r²SCAN+D3(BJ) gives tetragonal SnC (P4$_2$/mnm) a ⟨ε$_∞$⟩ of 8.770 and an orientationally averaged refractive index in the long-wavelength limit of 2.962.
r²SCAN gives trigonal ordered Hf$_{0.5}$Ti$_{1.5}$SiC$_3$ (P3m1) ((0001)-plane biaxial strain: -0.75%) (remark: doubtful) a ⟨ε$_∞$⟩ of 13.82 and an orientationally averaged refractive index in the long-wavelength limit of 3.717.
N12 gives rock-salt PbTe (remark: doubtful) a ⟨ε$_∞$⟩ of 27.51 and an orientationally averaged refractive index in the long-wavelength limit of 5.245. In experiments on it, the electronic permittivity is 32.8 and the refractive index is 5.48 (at 18520 nm).
r²SCAN predicts that orthorhombic CaSn$_2$Se$_3$ (Immm) (remark: doubtful) has a ⟨ε$_∞$⟩ of 15.82 and an orientationally averaged refractive index in the long-wavelength limit of 3.977.
r²SCAN gives Ca3Zn3Bi2SbH3 (R3) a ⟨ε$_∞$⟩ of 11.88 and an orientationally averaged refractive index in the long-wavelength limit of 3.447.
r²SCAN gives orthorhombic Cs2ThBr3Cl2I (Fmm2, No. 42) a ⟨ε$_∞$⟩ of 2.905 and an orientationally averaged refractive index in the long-wavelength limit of 1.704.